{"formula": "amorphous In-Ga-Zn oxide (In:Ga:Zn = 3:1:2)", "case": "In atom (bonded to 5 O; 2.68 Å from the defect) at an O vacancy holding one H (charge -1; as H on metal; the missing O was bonded to 3 In; nearest metals In at 1.5 Å, In at 2.2 Å, Ga at 2.5 Å, In at 2.7 Å and In at 3.5 Å)", "xc": "r2SCAN", "remark": "not checked against measurements; a learned potential made the glass; it may ionize in a larger cell; metals trap two of the electrons, and in HSE06 such forms are almost never as stable as charge +1; includes a lasting rearrangement of the glass; without the cell's charged background, about 0.2 eV higher per unit of positive charge; with the core hole its sign may differ", "initial-state In 1s binding energy relative to the average for indium in the defect-free film [eV]": -0.23, "initial-state chemical shift of the In 1s XPS binding energy from the same atom's defect-free value [eV]": -0.16}
{"formula": "Li2Pt", "sg": "P6/mmm", "xc": "RPBE", "remark": "the lattice has imaginary phonons at 295 K in one or more functionals", "a-axis lattice constant [Å]": 4.2541, "c [Å]": 2.7018, "experimental value": "a = 4.2, c = 2.655 Å (diffraction)"}
{"formula": "tungsten disilicide (WSi2)", "sg": "I4/mmm, #139", "case": "B substituting for W in an off-center position", "xc": "RPBE", "remark": "not checked against measurements", "relative formation energy of B (most stable site = 0) under extreme W-rich conditions, at which a native defect forms at no energy cost [eV]": 7.27, "relative formation energy of B (most stable site = 0) under extreme Si-rich conditions, at which a native defect forms at no energy cost [eV]": 0.00, "ΔE_f relative to the most stable B site (midpoint chemical potentials) [eV]": 3.63}
{"formula": "free pair of neutral argon and cesium atoms", "case": "lowest electronic state found, relative to the separate atoms", "xc": "scalar-relativistic ωB97M-V", "remark": "not checked against measurements", "interatomic potential energy U(r) at r = 1.2 Å [eV]": 96.42, "interatomic potential energy U(r) at r = 1.3 Å [eV]": 68.76, "interatomic potential energy U(r) at r = 1.4 Å [eV]": 50.17, "interatomic potential energy U(r) at r = 1.5 Å [eV]": 36.74, "interatomic potential energy U(r) at r = 1.6 Å [eV]": 27.18, "interatomic potential energy U(r) at r = 1.8 Å [eV]": 14.96}
{"formula": "Hf0.5Zr0.5O2 (Pca2₁) doped with Ti at 6.25% of the cation sublattice", "case": "(111) film at 0% biaxial strain, one quasi-random Hf15Zr15Ti2O64 cell, uniform polarization reversal with oxygen crossing the cation planes, through Pbcm", "xc": "PBEsol", "remark": "the same calculation in r2SCAN+rVV10 missed its lab check; real films switch at far lower fields", "ideal coercive field from the steepest point of the switching energy profile, forward [MV/cm]": 15.1, "intrinsic E_c from the steepest slope of the path (backward) [MV/cm]": 15.6}
{"formula": "gas-phase dissociative electron attachment e⁻ + BCl2(OMe) → BCl(OMe)⁻ + Cl", "xc": "CCSD(T)//ωB97X-D3(BJ)", "remark": "not checked against measurements", "thermochemical threshold E_th(0 K) [eV]": 4.15}
{"formula": "polar orthorhombic (Pca2_1) Hf0.5Zr0.5O2, Al on 6.25% of cation sites, Ce on 3.12% of cation sites, compensating O vacancies on 1.56% of O sites", "case": "stress-free, one quasi-random Zr15Hf14Al2CeO63 cell", "xc": "PBEsol", "remark": "not checked against measurements", "K_VRH [GPa]": 198, "polycrystalline shear modulus in the Hill approximation [GPa]": 91}
{"formula": "disilicon dinitride oxide (Si2N2O)", "sg": "Cmc21, #36", "case": "O_N, charge 0, spin 1/2, about C1 symmetry, nucleus: O with 2 Si at 1.62 Å, 3.78 Å from the atom with the most spin", "xc": "r²SCAN on HSE06 geometries", "remark": "this charge is never the stable one; in a test radical the isotropic part was over 25% off the all-electron value", "¹⁷O isotropic hyperfine coupling constant [MHz]": -3.16, "axial component of the ¹⁷O hyperfine tensor, (A∥ − A_iso)/2 [MHz]": -0.19}